Simulation summary

EAM (force field) predicts that tetragonal Ag2CuAl in I-4m2, #119 has a VRH shear modulus G of 37.74 GPa, a Young's modulus (Voigt–Reuss–Hill average) of 102.7 GPa, an elastic modulus C11 of 151.8 GPa, an elastic modulus C12 of 111.8 GPa, an elastic modulus C13 of 107.0 GPa and an elastic modulus C33 of 154.2 GPa.

HSE06@PBE predicts that CdZn3O4 in Cm (+1% uniaxial strain along [100]) has a computed VBM–CBM gap of 1.9 eV. As measured, CdZn3O4 (alloy, P63mc) has a band gap of 2.46 eV (film, near-band-edge luminescence).

PBEsol+SOC predicts that cubic S in Pm-3m, #221 has an electronic DOS in a window of about ±0.2 eV centered on the Fermi energy of 0.455 states/eV per atom.

GGA-PBE predicts that cubic RbKTiCl6 in F-43m, #216 has an atomic volume of 29 Å^3/atom.

PBE+D3(BJ) predicts that Ti2SSe2Te in Cm (on the lattice of Hf2SSe2Te) has a mean distance to the closest neighbouring atom of 2.561 Å and a Ti-site bond length averaged over the 6 nearest neighbours of 2.620 Å.

GGA-PBEsol gives dolomite-type BaB2TiO6 in R-3 (+2% uniaxial strain along [0001]) a lattice constant a of 5.008 Å, a c of 16.63 Å, a mass per unit volume of 4.177 g cm⁻³, a mean distance to the closest neighbouring atom of 1.571 Å, a smallest first-neighbour distance of oxygen of 1.377 Å and a distance from O to its farthest first-shell neighbor of 1.377 Å. Experiment gives unstrained BaB2TiO6 (R-3) a = 5.026, c = 16.397 Å (single crystal, single-crystal X-ray diffraction).

GGA-PBEsol predicts that orthorhombic Li4C2PN3 in Amm2, #38 (+2.4% axial strain in the [001] direction) has an atomic volume of 14 Å^3/atom.

PET-MAD-S 1.6 (machine-learned potential) gives TaNbC in P3m1 (+0.75% biaxial strain in the (0001) plane) an atomic volume of 14 Å^3/atom.